DFT results

Formula, Symmetry, Case, Functional, Average volume per atom [Å³ per atom], observed
Cu₂Al₅, C2/m, -, r2SCAN+rVV10, 14.4, -
YCuAg, C2/m, -, r²SCAN, 19.6, -
Rb3PTe4, I-43m, -, r²SCAN, 42.4, -
MgHgTe2, P-4m2, -, DFT-LDA, 32.9, -
Zr4GaSiC2, P-6m2, -, r²SCAN, 16.6, -
Na₂Li₄AcScP₄, C2/m, -, HSE, 18.3, -
RbSiH₂, C2, +2% (100) biaxial strain, r2SCAN+D3(BJ)-ATM, 24.0, -
MnAu, P4/mmm, -, rMS-RPBEl, 16.3, -
ordered Sn₀.₄Si₀.₃Ge₀.₃, Cm, -, GGA-PBEsol, 26.1, -
Ga₂BiPO₈, Cmmm, -, r²SCAN, 10.0, -
Sc₄TiO₈, C2/m, -0.75% (010) biaxial strain, GGA-PBEsol, 11.9, -
CoNiTe₄, P2/m, -, r2SCAN+rVV10, 22.7, -
CaLa₂In, P4/mmm, -, r²SCAN, 34.4, -
YAgO, P4/nmm, -, GGA-PBEsol, 17.9, -
CsK₃RbF₅, Cm, -, GGA-PBEsol, 20.9, -
SiH₃Br, Cmc2₁, under 2 GPa pressure, MACE-MPA-0+D3(BJ) (machine-learned potential), 14.8, -
V₃Mo₅, P4/mmm, -0.5% (001) biaxial strain, HSE, 14.3, -
BeCd₃SeTe₃, R3m, -, r²SCAN, 30.7, -
ZnSnF₆, R3̄, -, DFT-LDA, 12.1, volume = 13.55 Å³/atom (diffraction)
CaNiC, P4₂/mmc, -, r²SCAN, 15.7, -
ZnZr₃, P6₃/mmc, -, PET-OMAD-S (machine-learned potential), 19.8, -
TiRh3, Pm-3m, -3% uniaxial strain along [001], rMS-RPBEl, 13.9, unstrained TiRh3 (Pm-3m): volume = 13.96 Å³/atom (diffraction)
Rb5NaSOTe, P4mm, -, SevenNet-l3i5 (machine-learned potential), 43.5, -
MgNiTh2N4, Pmm2, -, r²SCAN, 15.0, -